Simulation summary

Calculations on HfPtS$_{4}$ (P2/m) (-1.2% biaxial strain in the (100) plane) with SevenNet-0+D3(BJ) (machine-learned potential) (remark: without LO-TO splitting) yield a highest optical phonon frequency at Γ of 343 cm-1.

With optB88-vdW, we obtain for GeSi5 (P3m1) (+1.5% biaxial strain in the (0001) plane) a total energy per atom referenced to zero strain of 5.793 meV per atom and an average in-plane stress (σ$_{xx}$ + σ$_{yy}$)/2 (tensile > 0) of 2.877 GPa.

With MACE-MPA-0 (machine-learned potential), we obtain for AgNi$_{2}$Sn (Fm$\bar{3}$m) a bulk modulus K of 132 GPa.

Calculations on Co$_{4}$Fe$_{5}$Ni (R$\bar{3}$m) (+2.25% biaxial strain in the (0001) plane) with rSCAN (remark: doubtful: the average over energy may be far from the value at the Fermi level itself, and can even change the other way) yield an average DOS within approximately ±0.2 eV of the Fermi level of 0.797 states/eV per atom and a spin polarization near the Fermi level of -66.10 %.

Calculations on BiGa$_{3}$PSb (Imm2) with PET-OMat-S (machine-learned potential) yield an enthalpy of formation of -0.1 eV/atom.

Calculations on a two-dimensional crystal of ordered InSe$_{0.5}$S$_{0.5}$ with AM05 (remark: doubtful) yield an ionisation energy of 6.0 eV.

Calculations on delafossite CuInO2 (R-3m) (-3% uniaxial strain along [0001]) with PET-OMat-S+D3(BJ) (machine-learned potential) (remark: without LO-TO splitting) yield a highest optical phonon frequency at Γ of 681 cm-1. As measured, unstrained CuInO2 (3-layer polytype, R-3m) has a highest zone-centre phonon of 678 cm⁻¹ (powder, Raman).

With MACE-MPA-0 (machine-learned potential), we obtain for CaO$_{2}$SeZr (P4/mmm) an elastic modulus C$_{44}$ of 25.19 GPa, a ν (Hill average) of 0.288, a longitudinal wave velocity of the polycrystalline aggregate of 6.209 km s⁻¹, a polycrystalline transverse sound velocity of 3.386 km s⁻¹ and an elastic Debye temperature θ$_{D}$ of 420.6 K.

With DFT (PBE), we obtain for Cl$_{2}$Cu$_{2}$GeP$_{2}$ (Fmm2) a cell volume per atom of 21 A^3/atom.

Calculations on CHf$_{4}$N$_{3}$ (Cmmm) (+1.5% uniaxial strain along [010]) with PET-OMat-S (machine-learned potential) yield a total energy per atom referenced to zero strain of 3.504 meV per atom and a uniaxial stress (tension positive) of 6.180 GPa.

Calculations on ordered Cd$_{0.5}$Zn$_{0.5}$Te (P$\bar{4}$m2) with PET-OMAD-S (machine-learned potential) yield a cell volume per atom of 31 A^3/atom.

With DFT (PBEsol), we obtain for ordered Mg$_{0.5}$Cd$_{0.5}$C$_{6}$ (P6/mmm) (at 10 GPa) an a of 4.268 Å, a cell length c of 8.826 Å, a volumetric mass density of 3.349 g/cm^3, an average nearest-neighbor distance ⟨d$_{NN}$⟩ of 1.589 Å, a shortest center-to-vertex distance in the Mg coordination polyhedron of 2.297 Å and a maximum first-shell bond length around magnesium of 2.297 Å.

With SevenNet-0 (machine-learned potential), we obtain for BiNbO$_{6}$Pb$_{2}$ (P4/mmm) a cell volume per atom of 16 A^3/atom.

With r2SCAN+D3(BJ), we obtain for ClPZn$_{2}$ (P3m1) a cell volume per atom of 22 A^3/atom.

With PBE+SOC, we obtain for a two-dimensional crystal of GaS (+1.5% uniaxial strain in its plane, at right angles to a shortest lattice vector, other dimensions held) a theoretical minimum direct energy gap of 2.728 eV.

With HSE03, we obtain for InO$_{6}$ScZn$_{3}$ (R3m) a theoretical minimum direct energy gap of 2.815 eV.